Calculated properties

Formula & Space group & Theory & Calculated band gap [eV] & measured \\
\hline
WB2 & R-3m & HSE06 & 0.00 & WB2 (P63/mmc): band gap = 0 eV (metallic, no gap) \\